Simulation summary

[GFN1-xTB (tight binding)] GaAl₅P₃As₃ in P3m1, no. 156: polycrystalline shear modulus in the Voigt-Reuss-Hill approximation = 32.98 GPa, Young's modulus (Voigt–Reuss–Hill average) = 85.05 GPa, elastic tensor component C11 = 119.5 GPa, elastic tensor component C12 = 45.65 GPa, elastic tensor component C13 = 37.11 GPa, elastic tensor component C33 = 127.6 GPa
[PET-OMat-S (machine-learned potential)] PtNiAl in P3m1, no. 156: polycrystalline shear modulus in the Voigt-Reuss-Hill approximation = 59.46 GPa, Young's modulus (Voigt–Reuss–Hill average) = 160.0 GPa, elastic tensor component C11 = 243.6 GPa, elastic tensor component C12 = 129.5 GPa, elastic tensor component C13 = 120.1 GPa, elastic tensor component C33 = 334.0 GPa
[MACE-MPA-0 (machine-learned potential)] antifluorite Mg₂Sn in Fm3̄m, no. 225, on the lattice of Mg2Pb: polycrystalline shear modulus in the Voigt-Reuss-Hill approximation = 17.45 GPa, Young's modulus (Voigt–Reuss–Hill average) = 43.98 GPa, elastic tensor component C11 = 49.81 GPa, elastic tensor component C12 = 20.95 GPa, elastic tensor component C44 = 19.81 GPa, isotropic Poisson ratio (VRH) = 0.260 [observed: unstrained Mg2Sn (Fm-3m): shear modulus 34.2 GPa (single crystal, isotropic average of measured single-crystal elastic constants), C11 82.4 GPa (300 K), C12 20.8 GPa, C44 36.6 GPa (300 K)]
[PET-OMAD-S (machine-learned potential)] ordered Ge₀.₁₂₅Si₀.₈₇₅C in R3m, no. 160: polycrystalline shear modulus in the Voigt-Reuss-Hill approximation = 169.3 GPa, Young's modulus (Voigt–Reuss–Hill average) = 399.8 GPa, elastic tensor component C11 = 454.6 GPa, elastic tensor component C12 = 110.8 GPa, elastic tensor component C13 = 60.69 GPa, elastic tensor component C33 = 503.6 GPa
[SevenNet-l3i5 (machine-learned potential)] ordered InP₀.₅Sb₀.₅ in P4̄m2, no. 115: polycrystalline shear modulus in the Voigt-Reuss-Hill approximation = 20.24 GPa, Young's modulus (Voigt–Reuss–Hill average) = 52.70 GPa, elastic tensor component C11 = 72.17 GPa, elastic tensor component C12 = 24.29 GPa, elastic tensor component C13 = 34.39 GPa, elastic tensor component C33 = 69.13 GPa
[MACE-MPA-0 (machine-learned potential)] RuIr₃O₈ in R3̄, no. 148: polycrystalline shear modulus in the Voigt-Reuss-Hill approximation = 118.5 GPa, Young's modulus (Voigt–Reuss–Hill average) = 309.3 GPa, elastic tensor component C11 = 424.0 GPa, elastic tensor component C12 = 184.2 GPa, elastic tensor component C13 = 184.9 GPa, elastic tensor component C33 = 424.2 GPa
[PBEsol] cubic perovskite PbTiO₃: polycrystalline shear modulus in the Voigt-Reuss-Hill approximation = 99.04 GPa, Young's modulus (Voigt–Reuss–Hill average) = 253.2 GPa, elastic tensor component C11 = 318.7 GPa, elastic tensor component C12 = 126.0 GPa, elastic tensor component C44 = 100.9 GPa [observed: C11 234 GPa (cubic paraelectric, 783 K), C44 62 GPa (cubic paraelectric, 783 K); PbTiO3 (P4mm): Young's modulus 81 GPa (298 K)]
[PBE+U] PbHfO₃ in Pm3̄m, no. 221, on the lattice of PbTiO3: polycrystalline shear modulus in the Voigt-Reuss-Hill approximation = 117.2 GPa, Young's modulus (Voigt–Reuss–Hill average) = 309.8 GPa, elastic tensor component C11 = 563.7 GPa, elastic tensor component C12 = 151.5 GPa, elastic tensor component C44 = 78.85 GPa
[r2SCAN] BaSrAsCl in P4/mmm, no. 123: polycrystalline shear modulus in the Voigt-Reuss-Hill approximation = 22.76 GPa, Young's modulus (Voigt–Reuss–Hill average) = 56.55 GPa, elastic tensor component C11 = 66.14 GPa, elastic tensor component C12 = 30.18 GPa, elastic tensor component C13 = 8.62 GPa, elastic tensor component C33 = 102.7 GPa
[PBE] Hg₃SeTe₂ in P3m1, no. 156, on the lattice of Cd3SeTe2 (remark: doubtful: the k-mesh, or the interpolation on it, may be too coarse): polycrystalline shear modulus in the Voigt-Reuss-Hill approximation = 12.07 GPa, Young's modulus (Voigt–Reuss–Hill average) = 32.91 GPa, elastic tensor component C11 = 60.00 GPa, elastic tensor component C12 = 32.93 GPa, isotropic Poisson ratio (VRH) = 0.364, polycrystalline P-wave velocity = 2.720 km/s
[PET-MAD-S 1.6 (machine-learned potential)] In₄GaAlSb₆ in Cm, no. 8: polycrystalline shear modulus in the Voigt-Reuss-Hill approximation = 23.18 GPa, Young's modulus (Voigt–Reuss–Hill average) = 59.27 GPa, isotropic Poisson ratio (VRH) = 0.278, HV (empirical estimate) = 3.501 GPa, polycrystalline P-wave velocity = 3.739 km/s, vt (polycrystal) = 2.072 km/s
[PET-MAD-S 1.6 (machine-learned potential)] ZrGeSi₄N₈ in R3m, no. 160: polycrystalline shear modulus in the Voigt-Reuss-Hill approximation = 180.7 GPa, Young's modulus (Voigt–Reuss–Hill average) = 438.3 GPa, elastic tensor component C11 = 520.2 GPa, elastic tensor component C12 = 141.2 GPa, elastic tensor component C13 = 112.4 GPa, elastic tensor component C33 = 518.3 GPa
[MACE-MPA-0 (machine-learned potential)] ZnSc2TiO6 in R3: polycrystalline shear modulus in the Voigt-Reuss-Hill approximation = 57.92 GPa, Young's modulus (Voigt–Reuss–Hill average) = 147.9 GPa, elastic tensor component C11 = 235.4 GPa, elastic tensor component C12 = 102.2 GPa, elastic tensor component C13 = 45.19 GPa, elastic tensor component C33 = 169.3 GPa
[LDA] ZrSiTe in P4/nmm, no. 129 (remark: doubtful: it relaxed to a cell whose proportions differ from the given one's by over 8%): polycrystalline shear modulus in the Voigt-Reuss-Hill approximation = 51.04 GPa, Young's modulus (Voigt–Reuss–Hill average) = 122.0 GPa, elastic tensor component C11 = 207.6 GPa, elastic tensor component C12 = 52.60 GPa, elastic tensor component C13 = 53.65 GPa, elastic tensor component C33 = 46.97 GPa
[PET-OMat-S (machine-learned potential)] NiAg₃ in Pnnm, no. 58: polycrystalline shear modulus in the Voigt-Reuss-Hill approximation = 33.21 GPa, Young's modulus (Voigt–Reuss–Hill average) = 90.27 GPa
[PET-MAD-S 1.6 (machine-learned potential)] InAl₂As₃ in P3m1, no. 156, on the lattice of InAl2Sb3: polycrystalline shear modulus in the Voigt-Reuss-Hill approximation = 27.48 GPa, Young's modulus (Voigt–Reuss–Hill average) = 57.89 GPa, elastic tensor component C11 = 59.16 GPa, elastic tensor component C12 = 4.12 GPa, elastic tensor component C13 = 0.84 GPa, elastic tensor component C33 = 64.50 GPa
[PET-OMat-S (machine-learned potential)] CoCuAl₂ in P4/mmm, no. 123: polycrystalline shear modulus in the Voigt-Reuss-Hill approximation = 66.39 GPa, Young's modulus (Voigt–Reuss–Hill average) = 172.0 GPa, elastic tensor component C11 = 193.8 GPa, elastic tensor component C12 = 115.6 GPa, elastic tensor component C13 = 121.0 GPa, elastic tensor component C33 = 163.4 GPa
[r2SCAN] chalcopyrite CdSnAs₂: polycrystalline shear modulus in the Voigt-Reuss-Hill approximation = 25.73 GPa, Young's modulus (Voigt–Reuss–Hill average) = 66.89 GPa, elastic tensor component C11 = 78.15 GPa, elastic tensor component C12 = 44.32 GPa, elastic tensor component C13 = 44.92 GPa, elastic tensor component C33 = 76.27 GPa [observed: Young's modulus 75 GPa]
[PET-OMat-S (machine-learned potential)] TaFePtNi in P4mm, no. 99: polycrystalline shear modulus in the Voigt-Reuss-Hill approximation = 76.56 GPa, Young's modulus (Voigt–Reuss–Hill average) = 202.8 GPa, elastic tensor component C11 = 310.4 GPa, elastic tensor component C12 = 109.2 GPa, elastic tensor component C13 = 161.3 GPa, elastic tensor component C33 = 251.1 GPa
[vdW-DF-cx] PbSn₂SSe₂ in P3m1, no. 156: polycrystalline shear modulus in the Voigt-Reuss-Hill approximation = 31.07 GPa, Young's modulus (Voigt–Reuss–Hill average) = 78.70 GPa, elastic tensor component C11 = 95.80 GPa, elastic tensor component C12 = 28.93 GPa, elastic tensor component C13 = 43.91 GPa, elastic tensor component C33 = 80.02 GPa
[PET-OMat-S (machine-learned potential)] In₇AlAs₆Sb₂ in Pm, no. 6: polycrystalline shear modulus in the Voigt-Reuss-Hill approximation = 24.04 GPa, Young's modulus (Voigt–Reuss–Hill average) = 61.42 GPa, isotropic Poisson ratio (VRH) = 0.278, HV (empirical estimate) = 3.630 GPa, polycrystalline P-wave velocity = 3.879 km/s, vt (polycrystal) = 2.152 km/s
[PBE] MgSn₃O₄ in Cm, no. 8: polycrystalline shear modulus in the Voigt-Reuss-Hill approximation = 17.85 GPa, Young's modulus (Voigt–Reuss–Hill average) = 44.12 GPa, isotropic Poisson ratio (VRH) = 0.236, polycrystalline P-wave velocity = 3.191 km/s, vt (polycrystal) = 1.876 km/s
[PET-OMat-S (machine-learned potential)] Nb2AlC MAX phase in P63/mmc, on the lattice of Nb2GaC: polycrystalline shear modulus in the Voigt-Reuss-Hill approximation = 106.4 GPa, Young's modulus (Voigt–Reuss–Hill average) = 263.3 GPa, elastic tensor component C11 = 282.7 GPa, elastic tensor component C12 = 76.95 GPa, elastic tensor component C13 = 123.8 GPa, elastic tensor component C33 = 298.3 GPa [observed: unstrained Nb2AlC (P63/mmc): shear modulus 117 GPa, Young's modulus 286 GPa (polycrystal, ultrasonic speeds of sound)]
[LDA] zinc-blende Si₀.₅Ge₀.₅: polycrystalline shear modulus in the Voigt-Reuss-Hill approximation = 62.52 GPa, Young's modulus (Voigt–Reuss–Hill average) = 150.9 GPa, structural energy difference relative to the Pmma form = 8.95 meV atom⁻¹, isotropic Poisson ratio (VRH) = 0.207, HV (empirical estimate) = 9.440 GPa
[PET-OMAD-S+D3(BJ) (machine-learned potential)] AgInCl₄ in C2/m, no. 12: polycrystalline shear modulus in the Voigt-Reuss-Hill approximation = 10.57 GPa, Young's modulus (Voigt–Reuss–Hill average) = 27.54 GPa, isotropic Poisson ratio (VRH) = 0.303
[r2SCAN] cinnabar-type CdTe: polycrystalline shear modulus in the Voigt-Reuss-Hill approximation = 18.23 GPa, Young's modulus (Voigt–Reuss–Hill average) = 48.22 GPa, elastic tensor component C11 = 65.47 GPa, elastic tensor component C12 = 29.29 GPa, elastic tensor component C13 = 36.35 GPa, elastic tensor component C33 = 74.87 GPa [observed: CdTe (F-43m): shear modulus 13.9 GPa (polycrystal); CdTe (zincblende, F-43m): Young's modulus 37 GPa]
[PBE] GaAl₂Sb₂As in P3m1, no. 156: polycrystalline shear modulus in the Voigt-Reuss-Hill approximation = 30.67 GPa, Young's modulus (Voigt–Reuss–Hill average) = 76.79 GPa, elastic tensor component C11 = 96.96 GPa, elastic tensor component C12 = 33.00 GPa, elastic tensor component C13 = 24.98 GPa, elastic tensor component C33 = 104.5 GPa
[rigid-ion Morse (force field)] ordered Mg₀.₇₅Zn₀.₂₅O in P4/mmm, no. 123: polycrystalline shear modulus in the Voigt-Reuss-Hill approximation = 103.5 GPa, Young's modulus (Voigt–Reuss–Hill average) = 258.8 GPa, structural energy difference relative to the R3̄m form = 1.00 meV atom⁻¹
[AM05] rock-salt TlBr: polycrystalline shear modulus in the Voigt-Reuss-Hill approximation = 8.31 GPa, Young's modulus (Voigt–Reuss–Hill average) = 22.17 GPa, elastic tensor component C11 = 49.76 GPa, elastic tensor component C12 = 8.43 GPa, elastic tensor component C44 = 4.03 GPa [observed: TlBr (Pm-3m): shear modulus 8.9 GPa, Young's modulus 24 GPa]
[MACE-MPA-0 (machine-learned potential)] Ag₂ZnTiO₄ in P3̄m1, no. 164: polycrystalline shear modulus in the Voigt-Reuss-Hill approximation = 37.57 GPa, Young's modulus (Voigt–Reuss–Hill average) = 101.3 GPa, elastic tensor component C11 = 171.9 GPa, elastic tensor component C12 = 67.88 GPa, elastic tensor component C13 = 68.24 GPa, elastic tensor component C33 = 268.9 GPa
[PET-OMAD-S (machine-learned potential)] Sn7Si in P-43m: polycrystalline shear modulus in the Voigt-Reuss-Hill approximation = 17.56 GPa, Young's modulus (Voigt–Reuss–Hill average) = 46.42 GPa, elastic tensor component C11 = 60.18 GPa, elastic tensor component C12 = 35.20 GPa, elastic tensor component C44 = 22.06 GPa
[MACE-MPA-0 (machine-learned potential)] ordered Sn₀.₄Si₀.₆C in R3m, no. 160: polycrystalline shear modulus in the Voigt-Reuss-Hill approximation = 57.08 GPa, Young's modulus (Voigt–Reuss–Hill average) = 143.8 GPa, elastic tensor component C11 = 195.1 GPa, elastic tensor component C12 = 59.98 GPa, elastic tensor component C13 = 39.01 GPa, elastic tensor component C33 = 234.2 GPa